Computed values

Within PBEsol, TiZrBa2O6 [P4mm, #99] (under biaxial strain of -3% in the (001) plane) (remark: without LO-TO splitting) is found to have a maximum zone-center phonon frequency (no LO-TO splitting) of 845 1/cm.
Within PBEsol, BaNa2NBr [P4/mmm, #123] (remark: without LO-TO splitting) is found to have a maximum zone-center phonon frequency (no LO-TO splitting) of 343 1/cm.
CuIr2FeTi4 [R-3m, #166] was studied in MACE-MPA-0 (machine-learned potential) (remark: without LO-TO splitting), where its maximum zone-center phonon frequency (no LO-TO splitting) equals 261 1/cm.
wurtzite InAs [P63mc, #186] ([1-100], [11-20] shear strain component = +2.25%) was studied in PBEsol (remark: without LO-TO splitting), where its maximum zone-center phonon frequency (no LO-TO splitting) equals 213 1/cm. Measurements on InAs (P63mc) find a highest zone-centre phonon of 217.2 cm⁻¹ (nanostructure, 78 K, Raman scattering).
Within PBE+D3(BJ), InS [C2/m, #12] ((001)-plane biaxial strain: +1%, cell clamped out of plane) (remark: without LO-TO splitting) is found to have a maximum zone-center phonon frequency (no LO-TO splitting) of 284 1/cm. Experimentally, unstrained InS (Pnnm) has a highest zone-centre phonon of 317.6 cm⁻¹ (single crystal, 300 K, Raman scattering).
LiAlCl2Br2 [Cm] was studied in PET-OMAD-S+D3(BJ) (machine-learned potential) (remark: without LO-TO splitting), where its maximum zone-center phonon frequency (no LO-TO splitting) equals 418 1/cm.
Within PBE, WO3 [Pm-3m, #221] (under biaxial strain of +1% in the (001) plane) (remark: without LO-TO splitting) is found to have a maximum zone-center phonon frequency (no LO-TO splitting) of 545 1/cm.
wurtzite ZnSe [P63mc, #186] (under biaxial strain of +1.2% in the (10-10) plane) was studied in PBE (remark: without LO-TO splitting), where its maximum zone-center phonon frequency (no LO-TO splitting) equals 195 1/cm. In the lab, unstrained ZnSe (zincblende, F-43m) shows a highest zone-centre phonon of 207 cm⁻¹ (Raman scattering).
Within rVV10, BiAs [R3m, #160] (constrained to the BiSb lattice) (remark: without LO-TO splitting) is found to have a maximum zone-center phonon frequency (no LO-TO splitting) of 140 1/cm.
HfO2 [P42/nmc] was studied in revTPSS (remark: without LO-TO splitting), where its maximum zone-center phonon frequency (no LO-TO splitting) equals 667 1/cm. Measurements on HfO2 (monoclinic, P21/c) find a highest zone-centre phonon of 774 cm⁻¹ (highest Raman-active mode, Raman spectroscopy).
InCu2GaO4 [P-3m1, #164] was studied in MACE-MPA-0 (machine-learned potential) (remark: without LO-TO splitting), where its maximum zone-center phonon frequency (no LO-TO splitting) equals 658 1/cm.
GaAl3P2As2 [Fmm2, #42] was studied in PET-OMAD-S (machine-learned potential) (remark: without LO-TO splitting), where its maximum zone-center phonon frequency (no LO-TO splitting) equals 412 1/cm.